First-principles data

compound & space group & system & theory & remark & result & experiment \\
\hline
α-AuTi & - & - & r2SCAN & - & E$_{f}$ -0.48 eV per atom & - \\
As$_{2}$Eu$_{4}$O & I4/mmm & - & HSE06 & - & magnetic moment per atom 4.00 Bohr magnetons per atom & - \\
Ba$_{2}$Ge$_{4}$NiPtRu$_{2}$ & P-4m2 & periodic 2/2 multilayer & r2SCAN & - & average DOS within approximately ±0.4 eV of the Fermi level 0.357 states/eV per atom & - \\
Nb2NiRu & P4/mmm & 1 + 1 superlattice & LDA & - & average DOS within approximately ±0.4 eV of the Fermi level 0.934 states/eV per atom & - \\
Co-Ni-Cu compound Co$_{3}$Ni$_{3}$Cu$_{2}$ & Pmm2 & periodic 1/1 multilayer & MACE-MPA-0 (machine-learned potential) & - & Hill-averaged shear modulus G$_{H}$ 81.90 GPa; VRH Young's modulus 213.9 GPa; Poisson's ratio from the Hill-averaged bulk and shear moduli 0.306; polycrystalline longitudinal elastic wave velocity v$_{l}$ 5.726 km/s; shear sound speed (polycrystalline) 3.028 km/s; elastic Debye temperature θ$_{D}$ 451.0 K & - \\
Y2AgMg & Fm-3m & - & LAK & doubtful: it includes the strain energy of another functional's geometry & E$_{f}$ -0.13 eV per atom & - \\
Al$_{2}$AsInNP & Pm & periodic 1/1 multilayer & PET-MAD-S 1.6 (machine-learned potential) & - & Hill-averaged shear modulus G$_{H}$ 45.32 GPa; VRH Young's modulus 116.0 GPa; Poisson's ratio from the Hill-averaged bulk and shear moduli 0.280; Vickers hardness predicted by an empirical model 6.843 GPa; polycrystalline longitudinal elastic wave velocity v$_{l}$ 5.990 km/s; shear sound speed (polycrystalline) 3.313 km/s & - \\
AgBr$_{2}$Cu$_{2}$I$_{2}$ & Cmm2 & periodic 1/1 multilayer & rSCAN & - & theoretical energy gap 0.00 eV & - \\
BaSe$_{2}$Sr$_{2}$Te & Cc & - & HSE06 & doubtful & average electron effective mass 0.38 m_0 & - \\
AlBa$_{2}$GaH$_{2}$Sn$_{2}$ & P3m1 & periodic 2/2 multilayer & PET-MAD-S 1.6 (machine-learned potential) & - & mean atomic volume 24.2 Å³ per atom & - \\
Pt-Rh-Cu-Al compound Pt$_{2}$Rh$_{2}$CuAl$_{3}$ & Pmmm & periodic 1/1 multilayer & MACE-MPA-0 (machine-learned potential) & - & E$_{f}$ -0.87 eV per atom & - \\
W2Ag2CuAl3 & P4mm & - & r2SCAN & - & mean atomic volume 15.1 Å³ per atom & - \\
AgC$_{4}$CuN$_{6}$ & C2/m & periodic 1/1 multilayer & r²SCAN+D3(BJ) & - & average electron effective mass 0.39 m_0 & - \\
Pt-Co-Ni compound Pt$_{4}$CoNi & P4/mmm & periodic 1/1 multilayer & LDA & doubtful & magneto-crystalline anisotropy energy per atom (positive values indicate an easy axis) 0.072 meV per atom; MAE density (easy axis if positive) 0.867 MJ/m³ & - \\
GePd$_{2}$SiTi$_{2}$ & P2$_{1}$/m & periodic 2/2 multilayer & mBEEF & doubtful: the average over energy may be far from the value at the Fermi level itself, and can even change the other way & average DOS within approximately ±0.4 eV of the Fermi level 0.413 states/eV per atom & - \\
AsCaPRb$_{2}$Sr & Pmm2 & periodic 1/1 multilayer & r2SCAN & - & harmonic mean of the directional hole effective masses 1.049 m_0; Hill-averaged shear modulus G$_{H}$ 10.05 GPa; VRH Young's modulus 26.19 GPa; Poisson's ratio from the Hill-averaged bulk and shear moduli 0.303; polycrystalline longitudinal elastic wave velocity v$_{l}$ 3.396 km/s; shear sound speed (polycrystalline) 1.805 km/s & - \\
molybdenum boride Mo$_{2}$B$_{3}$ & Cmcm & - & PBEsol & - & average DOS within approximately ±0.4 eV of the Fermi level 0.424 states/eV per atom & - \\
copper fluoride CuF$_{2}$ & P4$_{2}$/mnm & - & r2SCAN & - & average DOS within approximately ±0.4 eV of the Fermi level 0.205 states/eV per atom; spin polarization near the Fermi level -98.81 %; maximum site-projected spin moment 0.802 μB & CuF2 (monoclinic distorted rutile, P21/c): ordered moment 0.75 μB (for Cu, neutron powder diffraction) \\
Fe3Co3Ni2 & P2/c & 2 + 2 superlattice & PBEsol & - & D$_{calc}$ 8.965 g/cm³; average nearest-neighbour interatomic distance 2.430 Å; lattice parameter along the a axis 4.316 Å; unit-cell parameter b 4.895 Å; c 8.205 Å; lattice parameter β (conventional cell) 99.33 ° & - \\
Al2SeSBr2 & Pm & - & TPSS & doubtful: it includes the strain energy of another functional's geometry & E$_{f}$ -1.08 eV per atom & - \\
Br$_{2}$CsF$_{4}$HfRb & Cm & periodic 1/1 multilayer & WC & - & average electron effective mass 3.11 m_0 & - \\
palladium platinum nickel germanide PdPt$_{2}$NiGe$_{2}$ & P3m1 & - & MACE-MPA-0 (machine-learned potential) & - & E$_{f}$ -0.36 eV per atom & - \\
Cs2BiSbTe4 & Pm & 2 + 2 superlattice & PBEsol & - & mean atomic volume 39.0 Å³ per atom & - \\
TaNb3Co2Ni2 & Cm & 2 + 2 superlattice & N12 & doubtful: it includes the strain energy of another functional's geometry & E$_{f}$ -0.15 eV per atom & - \\